PBE+D3(BJ) predicts that CdZn2S3 (Imm2) has a theoretical band gap of 1.5 eV.
GW (G₀W₀@PBE) gives MgAgAs-type TiPtGe (+2.4% uniaxial strain along [001], other dimensions held) a theoretical minimum direct band gap of 2.001 eV.
r2SCAN gives HfSi2O6 (C222) a mass density of 3.623 g/cc, an avg. NN distance r$_{NN}$ of 1.650 angstrom, a unit-cell edge length a of 5.166 angstrom, a b-axis length of 9.826 angstrom, a unit-cell edge length c of 5.971 angstrom and an average Hf-site bond length (4 nearest neighbors) of 1.935 angstrom.
LDA predicts that GaInAsSb (R3m) has a ΔE$_f$ of -0.1 eV/atom.
LDA predicts that PtCuAl2 (P2/m) (-1.5% biaxial strain in the (001) plane) has a D(E) averaged from about 0.2 eV below to about 0.2 eV above E$_F$ of 0.332 states/eV per atom, an average Fermi velocity of 7.216 10⁵ m/s, a strain energy of 6.232 meV per atom and an average in-plane stress (tensile positive) of -4.887 GPa.
PBEsol gives CoNi$_3$ (I4/mmm) (+2% uniaxial strain along [001]) a cell volume per atom of 10 Å³/atom.
PBE predicts that WNb (Pm-3m) (at 4 GPa) has an elastic constant C$_{44}$ of 72.78 GPa, a Poisson's ratio (Voigt–Reuss–Hill average) of 0.346, a longitudinal sound speed in the polycrystalline material of 5.161 km s⁻¹, a shear sound speed (polycrystalline) of 2.504 km s⁻¹ and a Θ$_D$ (elastic) of 327.8 K.
PET-OMAD-S (machine-learned potential) gives Ag$_6$GaSb (P-6m2) (remark: without LO-TO splitting) a highest Γ-point phonon frequency of 153 1/cm.
PBE predicts that Cu$_2$Sc$_3$GaO$_8$ (R-3m) (+3% biaxial strain in the (11-20) plane) has a total magnetic moment per atom of 0.1 μ_B/atom.
SevenNet-l3i5 (machine-learned potential) predicts that HfW$_2$TiO$_8$ (Cmmm) (-0.5% uniaxial strain along [001]) (remark: doubtful: it relaxed to a cell whose proportions differ from the given one's by over 8%) has a cell volume per atom of 12 Å³/atom.
PBE predicts that CoSbO4 (I-4m2) (+0.8% biaxial strain in the (100) plane) (remark: doubtful) has a total magnetic moment per atom of 0.2 μ_B/atom.
LDA predicts that β-Zr$_2$N$_2$S (+2.25% shear strain between [1-100] and [11-20]) has an average electron effective mass of 0.42 m0.
PBE gives MnFePtNi (P4mm) a total magnetic moment per atom of 1.8 μ_B/atom.
PBE predicts that hafnium orthosilicate (P-3m1) has a cell volume per atom of 23 Å³/atom. Experimentally, HfSiO4 (I41/amd) has a volume of 10.73 Å³/atom (diffraction).
PBEsol predicts that ScGaSi2O7 (C2) (on the lattice of ScInSi2O7) has a theoretical minimum direct band gap of 3.552 eV.
r2SCAN gives Ba$_3$Ti$_2$ZrO$_9$ (Cmmm) (remark: doubtful) a hole conductivity effective mass (directional harmonic mean) of 1.383 m0.
PBE gives CsPbIClBr (Pmmm) (+3% shear strain between [010] and [100]) a hole conductivity effective mass (directional harmonic mean) of 0.184 m0, a strain energy of 0.769 meV per atom and a shearing stress of 0.184 GPa.
optB88-vdW predicts that WC-type niobium mononitride (P-6m2) (+1.5% biaxial strain in the (0001) plane) has a D(E) averaged from about 0.2 eV below to about 0.2 eV above E$_F$ of 0.125 states/eV per atom.
PET-OMat-S (machine-learned potential) predicts that ZrPtSi$_2$ (Pmn2$_1$) (+2.4% biaxial strain in the (010) plane) has a strain energy of 13.36 meV per atom and an average in-plane stress (tensile positive) of 5.339 GPa.
LDA predicts that Cd$_4$Se$_3$Te (P4/mmm) has a cell volume per atom of 23 Å³/atom.
r2SCAN gives cubic HfO2 (Fm-3m) (at 6 GPa) a static relative permittivity of 31. In the lab, HfO2 (Fm-3m) at ambient pressure shows a static permittivity of 22 (single crystal, 298 K, stabilized with 15% yttria).
revPBE gives titanium orthosilicate (Cmmm) an average electron effective mass of 0.86 m0.
r2SCAN gives KYCuO$_3$ (Imm2) a cell volume per atom of 13 Å³/atom.
PBEsol predicts that a sheet of Ta2PdS6 (+0.5% biaxial strain in its plane) has a D(E) averaged from about 0.2 eV below to about 0.2 eV above E$_F$ of 0.161 states/eV per atom, a strain energy of 0.497 meV per atom and an average in-plane stress σ$_{2D}$ (+ tensile, − compressive) of 0.555 N/m.
WC predicts that cadmium(II) telluride (-1.2% biaxial strain in the (001) plane) has a strain energy of 1.313 meV per atom and an average in-plane stress (tensile positive) of -0.510 GPa.
PBEsol predicts that body-centered cubic nickel has a D(E) averaged from about 0.2 eV below to about 0.2 eV above E$_F$ of 1.810 states/eV per atom, an average Fermi velocity of 2.458 10⁵ m/s, a near-E$_F$ spin polarization of -67.96 % and a maximum local spin moment of 0.581 Bohr magnetons. In the lab, Ni (fcc, Fm-3m) shows an ordered moment of 0.6 μB (for Ni, 0 K, neutron diffraction).
LAK predicts that LiAlO2 (P4mm) has a theoretical band gap of 1.3 eV.
PET-MAD-S 1.6 (machine-learned potential) predicts that InBN$_2$ (P-4m2) (+1% uniaxial strain along [110]) has a cell volume per atom of 10 Å³/atom.
optB88-vdW predicts that MoW$_3$Te$_8$ (Pm) (-3.6% uniaxial strain along [100], other dimensions held) has a D(E) averaged from about 0.4 eV below to about 0.4 eV above E$_F$ of 0.274 states/eV per atom.
PET-MAD-S 1.6 (machine-learned potential) gives B$_3$NPAs (P3m1) a bulk modulus of 189 GPa.
PBEsol gives titanium(II) sulfide (P6$_3$/mmc) a D(E) averaged from about 0.2 eV below to about 0.2 eV above E$_F$ of 0.555 states/eV per atom.
MACE-MPA-0 (machine-learned potential) gives ZrTiN$_2$O (Cm) (+0.8% uniaxial strain along [100]) a strain energy of 0.233 meV per atom and a σ (uniaxial, tension positive) of 0.819 GPa.